DFT results

Q: What does HSE06 give for Cs4TlCl5 (I4, No. 79)?
A: The ΔHf is -1.89 eV atom⁻¹.

Task: estimate the HSE06+D3(BJ) result for ordered Zr0.25Ti0.75Te2 (R-3m, No. 166) (remark: doubtful: it includes the strain energy of another functional's geometry).
Answer: ΔHf -0.82 eV atom⁻¹

Task: estimate the HSE06 result for Ti2Pt2CoCu3 (Pm, No. 6).
Answer: ΔHf -0.39 eV atom⁻¹

Q: What does LDA give for SrCdH4F8 (F222, No. 22) (remark: doubtful: it includes the strain energy of another functional's geometry)?
A: The ΔHf is -2.47 eV atom⁻¹.

Task: estimate the BEEF-vdW result for YSc3Pd8Cu4 (Immm, No. 71) (remark: doubtful: it includes the strain energy of another functional's geometry).
Answer: ΔHf -0.65 eV atom⁻¹

Q: What does rVV10 give for ordered Al0.5Ga1.5Te5 (P1, No. 1) (remark: doubtful: it relaxed to a cell whose proportions differ from the given one's by over 8%)?
A: The ΔHf is -0.23 eV atom⁻¹.

As measured, SnSe (Pnma) has a formation enthalpy of -86.4 kJ/mol.
Task: estimate the r²SCAN result for SnSe (I4/mmm, No. 139).
Answer: ΔHf -0.39 eV atom⁻¹

Q: What does r²SCAN give for BaSrSn2O4 (Pmm2, No. 25)?
A: The ΔHf is -2.14 eV atom⁻¹.

Task: estimate the LAK result for K2LaBiSe4 (P2/m, No. 10).
Answer: ΔHf -1.48 eV atom⁻¹

Task: estimate the LDA result for AgHg2AlSe4 (I-42m, No. 121) (remark: doubtful: it includes the strain energy of another functional's geometry).
Answer: ΔHf -0.37 eV atom⁻¹

Q: What does r²SCAN give for Mo2As2P (Cm)?
A: The ΔHf is -0.38 eV atom⁻¹.

Q: What does HSE06 give for Sc2Hf2Zr (R-3m, No. 166) (remark: doubtful: it includes the strain energy of another functional's geometry)?
A: The ΔHf is 0.09 eV atom⁻¹.

Q: What does LDA give for NaLiPdZnO4 (P2/m) (remark: doubtful: it includes the strain energy of another functional's geometry)?
A: The ΔHf is -1.44 eV atom⁻¹.

Q: What does PET-MAD-S 1.6 (machine-learned potential) give for CsAlTe2 (I4/mcm, No. 140)?
A: The ΔHf is -1.00 eV atom⁻¹.

Task: estimate the MS0 result for TaNb2Ge2 (P4/mbm) (remark: doubtful: it includes the strain energy of another functional's geometry).
Answer: ΔHf -0.48 eV atom⁻¹

Task: estimate the LDA result for MnPt5 (Cmmm, No. 65) (remark: doubtful: it includes the strain energy of another functional's geometry).
Answer: ΔHf -0.16 eV atom⁻¹

Q: What does r²SCAN give for ScIn2AlGaN5 (Cm, No. 8)?
A: The ΔHf is -0.81 eV atom⁻¹.

Q: What does vdW-DF2 give for Zr4IrPtNi2Ge8 (Cm, No. 8) (remark: doubtful: it includes the strain energy of another functional's geometry)?
A: The ΔHf is -0.17 eV atom⁻¹.

Task: estimate the PET-MAD-S 1.6+D3(BJ) (machine-learned potential) result for chalcopyrite AgAlSe2.
Answer: ΔHf -0.72 eV atom⁻¹

Measurements on CuGaSe2 (I-42d) find a formation enthalpy of -316.6 kJ/mol.
Task: estimate the r²SCAN result for CuGaSe2 (I-42m).
Answer: ΔHf -0.45 eV atom⁻¹

Q: What does r²SCAN+SOC give for Pb2CdSSe2 (Imm2) (remark: doubtful: it includes the strain energy of another functional's geometry)?
A: The ΔHf is -0.58 eV atom⁻¹.

Task: estimate the LDA result for In2AlN2P (Imm2, No. 44) (remark: doubtful: it includes the strain energy of another functional's geometry).
Answer: ΔHf -0.25 eV atom⁻¹

Task: estimate the HSE06 result for Pt5Ni4 (C2/m, No. 12) (remark: doubtful: it includes the strain energy of another functional's geometry).
Answer: ΔHf -0.28 eV atom⁻¹

Task: estimate the vdW-DF-cx result for Hf3ZrC2N2 (R3m, No. 160) (remark: doubtful: it includes the strain energy of another functional's geometry).
Answer: ΔHf -1.68 eV atom⁻¹

Q: What does r²SCAN give for MgZn2-type YbCd2 (remark: doubtful)?
A: The ΔHf is -0.36 eV atom⁻¹.

Q: What does PBEsol give for Pb6S5 (C2/m, No. 12)?
A: The ΔHf is -0.43 eV atom⁻¹.

Task: estimate the vdW-DF-cx result for Sc4SbS2 (Cmcm, No. 63) (remark: doubtful: it includes the strain energy of another functional's geometry).
Answer: ΔHf -1.60 eV atom⁻¹

Task: estimate the r²SCAN result for CoRu3Cu3 (Imm2).
Answer: ΔHf 0.23 eV atom⁻¹

Q: What does rev-vdW-DF2 give for Li2H6SO3 (Amm2, No. 38)?
A: The ΔHf is -1.13 eV atom⁻¹.

Measurements on Ti5Si4 (P41212) find a formation enthalpy of -0.786 eV/atom (mass spectrometry).
Task: estimate the AM05 result for Ti5Si4 (P41212) (remark: doubtful: it includes the strain energy of another functional's geometry).
Answer: ΔHf -0.88 eV atom⁻¹

Task: estimate the r²SCAN+D3(BJ) result for InGaGe2Te6 (P312, No. 149).
Answer: ΔHf -0.21 eV atom⁻¹

Q: What does r²SCAN give for HfAuIn (I4/mmm, No. 139)?
A: The ΔHf is -0.41 eV atom⁻¹.